Calculated properties

crystal  space group  experiment  theory  remark  result
Cs2Ag3HfF12  C2  -  DFT-r2SCAN  -  magnetization M 0.00 μB/atom
tetragonal TbBa5Te3  P4/nmm  -  DFT-r2SCAN  4f moments left out; the magnetic order is undecided  site magnetic moment (max.) 0.26 μB; saturation magnetisation μ_0M_s 0.02 T; magnitude of the spin polarization at the Fermi level 1 %
tetragonal AlCo4Fe4MnTi3Si3  P4/mmm  -  DFT-r2SCAN  -  mass per unit volume 7.00 g/cm3; energy above the lowest-energy combination of other phases 3 meV per atom; atomization energy per atom 5.06 eV atom⁻¹; DOS(EF) 0.21 per eV per atom
ZrCoAs  F-43m  -  DFT-r2SCAN  -  bulk modulus K 163 GPa
rhombohedral AlMn3NaO8  R-3m  -  a learned potential, quasi-harmonic to first order, on a structure that the potential relaxed and DFT didn't  -  average linear thermal expansion coefficient at room temperature (machine-learning potential) 7.4 ppm/K; mean αL (ML potential, 300–1000 K) 9.5 ppm/K; thermodynamic Grüneisen parameter at room temperature computed with a machine-learned interatomic potential 0.99; thermal pressure coefficient at room temperature from a machine-learning potential 2.75 MPa/K; axial thermal expansivity along a at room temperature using a machine-learned force field 8.9 ppm/K; b-axis CTE at room temperature (ML potential) 8.9 ppm/K
Th2Pt2Cd  P4/mbm  -  DFT-r2SCAN  -  magnetization M 0.00 μB/atom
monoclinic IrBi2O5  Pm  -  r2SCAN+rVV10  -  formation energy -1.18 eV atom⁻¹
trigonal tin(II) nitride (Sn3N2)  P-3m1  -  r2SCAN+rVV10  -  volume 18.2 A^3/atom
tetragonal ZnCo  P4/nmm  -  DFT-r2SCAN  -  shear elastic modulus 46 GPa; tensile modulus 124 GPa
orthorhombic Sb2Se2S  Pnma  Sb2Se2S (alloy, Pnma): band gap 1.25 eV (nanostructure, optical absorption)  DFT-HSE06  -  theoretical E_gap 1.48 eV
monoclinic TiCrSiO5  C2/c  -  r2SCAN+U  -  site magnetic moment (max.) 2.39 μB; saturation magnetisation μ_0M_s 0.00 T; FM stabilisation energy against the most favourable competing order -111.5 meV per magnetic atom
Mn3FeGe3  P-31m  -  DFT-r2SCAN  -  volume 14.8 A^3/atom
hexagonal IrRu3  P63/mmc  -  DFT-r2SCAN  -  bulk modulus K 349 GPa
monoclinic ordered CrSe1.5S0.5  Pm  -  r2SCAN+rVV10  -  magnetization M 0.76 μB/atom
tetragonal RhV8  I4/mmm  -  DFT-r2SCAN  -  shear elastic modulus 52 GPa
tetragonal Ag2Pd5Si3  P4/mmm  -  DFT-r2SCAN  -  mass per unit volume 8.67 g/cm3; energy above the lowest-energy combination of other phases 142 meV per atom; atomization energy per atom 4.39 eV atom⁻¹; DOS(EF) 0.28 per eV per atom